Simulation summary

crystal & symmetry & case & functional & remark & result & observed \\
\hline
CdHg$_2$Mn$_2$O$_5$ & R3m & - & r2SCAN & - & density of states within about 0.2 eV of the Fermi energy 0.168 states/eV per atom; electron spin polarization in an energy window around E$_F$ 56.85 %; largest atomic spin magnetic moment 4.038 μB & - \\
Ti$_4$O & Pm$\bar{3}$m & - & PBEsol & - & softest optical mode frequency at q = 0 (negative if unstable) 207.4 cm-1 & - \\
3R-MoSe$_2$ & - & - & r2SCAN+rVV10 & without LO-TO splitting & ω$_{max}$(Γ) 352 cm-1 & MoSe2 (2H, P63/mmc): highest zone-centre phonon = 353 cm⁻¹ (few layers, film, 2 layers, 300 K, confocal Raman) \\
LuPdSn & P$\bar{6}$2m & - & PBEsol & - & density of states within about 0.2 eV of the Fermi energy 0.350 states/eV per atom & - \\
BaAgBiSe$_3$ & P2$_1$/m & - & HISS & - & average volume per atom 29.1 Å³/atom & - \\
ordered PbGe$_{0.75}$Sn$_{0.25}$ & R3m & - & HSE06 & - & density of states within about 0.2 eV of the Fermi energy 0.138 states/eV per atom & - \\
CsLiMnTe$_2$ & I$\bar{4}$m2 & biaxially strained by -1.6% in the (001) plane & evGW0@r2SCAN & not the ground state & calculated band gap E$_g$ 3.14 eV & - \\
Zr$_4$PN$_3$ & Pm$\bar{3}$m & - & LDA & - & bulk modulus B 228 GPa & - \\
Ba2Ca3Bi2O2 & P-4m2 & - & MS1 & - & m$_h$* (harmonic average over directions) 0.228 m₀ & - \\
SrRu$_2$O$_6$ & P$\bar{3}$1m & (10$\bar{1}$0) in-plane biaxial strain of +1.6%, no out-of-plane cell relaxation & HSE06 & doubtful: the cell isn't fully relaxed & calculated band gap E$_g$ 0.00 eV & unstrained SrRu2O6 (P-31m): band gap = 0.4 eV (single crystal, 10 K, Ru L3 RIXS) \\
In5GaP5As & Pmm2 & on the lattice of In5GaP5Sb & HSE06 & - & calculated band gap E$_g$ 0.99 eV & - \\
Ag$_2$Rh$_5$ & I4/mmm & under uniaxial strain of +2% in the [001] direction & r2SCAN & - & density of states within about 0.2 eV of the Fermi energy 1.118 states/eV per atom; E(ε) − E(0) 3.183 meV/atom; σ (uniaxial, tension positive) 3.446 GPa & - \\
PdAuCuIn & F222 & - & PBEsol & - & average volume per atom 15.7 Å³/atom & - \\
Ti$_7$VC$_4$ & R3m & - & MACE-MPA-0 (machine-learned potential) & - & ΔH$_f$ -0.64 eV atom⁻¹ & - \\
cubic diamond (C) & - & under uniaxial strain of +1.2% in the [111] direction & LDA & - & ε$_s$ 5.8 & C (diamond, Fd-3m): static permittivity = 5.5 (undoped) \\
Ca3Hf2ZrN6 & C2/m & - & SOGGA & - & m$_h$* (harmonic average over directions) 0.381 m₀; maximum phonon frequency at Γ (simulation cell) 616.1 cm-1; excess enthalpy over a mechanical mixture of R$\bar{3}$m CaHfN$_2$ and R$\bar{3}$m CaZrN$_2$ 0.996 meV/atom & - \\